DFT results

formula; symmetry; case; theory; remark; result; measured
TiNb4; I4/m; at 6 gigapascals; OFR2; -; DOS near EF (about ±0.2 eV) 1.532 states/eV per atom; -
Ga4Fe4N; I4/mmm; -; DFT-HSE06; doubtful; calculated band-gap energy 0.00 eV; -
MnRu2Sb; Fm-3m; -; DFT-PBEsol; -; total magnetic moment per atom 1.00 μ_B/atom; -
Tl2CoSnTe4; I-42m; -; MACE-MPA-0 (machine-learned potential); -; maximum zone-centre phonon frequency ω_max of the modelled cell 200.9 cm-1; -
SPF3; Pnma; -; B1WC; -; calculated band-gap energy 4.26 eV; -
Cr2N; Pbcn; -; PET-OMat-S (machine-learned potential); -; V/N 9.6 Å^3/atom; Cr2N (P-31m): volume 9.97 Å³/atom (diffraction)
Ba2Au4CuGe3; P-4m2; -; DFT-PBEsol; -; V/N 21.6 Å^3/atom; -
RuSn2; I4/mcm; uniaxial strain ε = -2.4% along [100]; DFT-r2SCAN; -; "DOS near EF (about ±0.2 eV) 0.553 states/eV per atom; E_strain 6.493 meV per atom; uniaxial stress (tension positive) -4.342 GPa"; -
In5AlP5As; P3m1; lattice parameters set to In5AlP5Sb values; GW (G₀W₀@r²SCAN); -; calculated direct band gap 0.947 eV; -
ScBiO4; Cmmm; (010) biaxial strain, ε = +0.5%; DFT (LDA); -; "E_strain 0.926 meV per atom; mean in-plane stress σ∥ (positive = tensile) 2.345 GPa"; -
GdTaS4; C2/c; -; SevenNet-0 (machine-learned potential); without LO-TO splitting; highest Γ-point phonon frequency 431 cm-1; -
CsAuHgTe2; Cmme; -; DFT-PBEsol; -; "hole effective mass mh* harmonically averaged over directions 0.468 mₑ; Voigt–Reuss–Hill shear modulus 4.30 GPa; polycrystalline Young's modulus (Hill) 11.87 GPa; Poisson's ratio from the Hill-averaged bulk and shear moduli 0.379; longitudinal sound speed in the polycrystalline material 1.747 km s⁻¹"; -
Mn2Fe2Pd3; Imm2; [100], [010] shear strain component = +2.25%; DFT-HSE06; -; "DOS near EF (about ±0.2 eV) 0.297 states/eV per atom; spin polarization near EF -31.10 %; largest single-site spin moment (m_max) 3.874 μ_B"; -
C3H12AlN; R3m; (11-20) biaxial strain, ε = +1.2%; DD-r²SCANH; -; calculated band-gap energy 8.95 eV; -
Mg2In3; R-3m; (11-20) biaxial strain, ε = -3%; DFT-PBEsol; -; V/N 22.9 Å^3/atom; -
Ti2Zr2S7Se; P3m1; lattice parameters set to Hf2Zr2S7Se values; r²SCAN+D3(BJ); -; "photon energy at which the absorption coefficient reaches 10 μm⁻¹ 1.546 eV; reflectance (589 nm) 40.04 %; refractive index n (λ = 589 nm) 3.857; k at 589 nm 1.462; refractive index n (λ = 193 nm) 1.657; k at 193 nm 1.785"; -